[Stillinger-Weber (force field)] orthorhombic ZnCdSSe (space group Pmm2), -0.8% uniaxial strain along [001]: lowest optical-branch frequency at the BZ center (negative for an imaginary mode) = 126.2 cm⁻¹
[rigid-ion Morse (force field)] monoclinic ZrCaO3 (space group Cm), -0.8% biaxial strain in the (010) plane (remark: doubtful: it relaxed to a cell whose proportions differ from the given one's by over 8%): volume = 13 Å^3/atom; vs lab value: unstrained ZrCaO3 (Pm-3m): volume = 12.99 Å³/atom (diffraction)
[PBE] rhombohedral AlSc4N5 (space group R-3m), +3% biaxial strain in the (0001) plane: strain perpendicular to the (0001) plane = -1.182 %
[LDA] trigonal MoWTe4 (space group P-3m1), +1.5% biaxial strain in the (0001) plane: calculated Eg = 0.7 eV
[rigid-ion Morse (force field)] monoclinic SnSi3O8 (space group C2), +2% biaxial strain in the (001) plane: strain energy Es = 1.117 meV/atom, average of the two in-plane principal stresses (tension taken as positive) = 0.565 GPa
[SevenNet-l3i5 (machine-learned potential)] orthorhombic GeZrO4 (space group Cmmm): lowest optical-branch frequency at the BZ center (negative for an imaginary mode) = 139.4 cm⁻¹
[PBE] WP2 (space group Cmc21), -0.5% biaxial strain in the (100) plane: electronic density of states near the Fermi level (within about 0.2 eV) = 0.189 states/eV per atom, strain energy Es = 0.972 meV/atom, average of the two in-plane principal stresses (tension taken as positive) = -2.121 GPa
[PBEsol] monoclinic CrKAs2O7 (space group C2), -4.5% biaxial strain in the (001) plane (remark: doubtful: the cells may differ in a second way, such as a distortion that only some of them made, so their differences needn't come from the stated change): calculated Eg = 1.3 eV
[GFN1-xTB (tight binding)] trigonal GaInN2 (space group P3m1), +1.5% biaxial strain in the (11-20) plane: volume = 15 Å^3/atom
[revPBE] InGa2Al2As5 (space group I-4m2), +1% biaxial strain in the (001) plane: conduction-band effective mass = 0.03 m_e
[HSE06@PBE] BP, two-dimensional (2D) nanosheet: calculated Eg = 1.4 eV
[PBE+D3(BJ)] NbMoS4 (space group R3m), +1.6% uniaxial strain along [1-100]: calculated Eg = 0.0 eV
[PBE] Ag6SiWO8 (space group R3) (remark: doubtful): hole conductivity effective mass (directional harmonic mean) = 3.930 m_e
[rSCAN] MoSeTe, two-dimensional (2D) nanosheet, -0.75% biaxial strain in its plane (remark: doubtful): CBM depth below vacuum = 4.9 eV
[GLLB-SC] Mg2Cd2P2BrCl (space group C2) (remark: doubtful): conduction-band effective mass = 0.49 m_e
[PBEsol] monoclinic GaCuSSe (space group Cc) (remark: doubtful): minimum distance from Ga to its nearest neighbors = 2.307 Å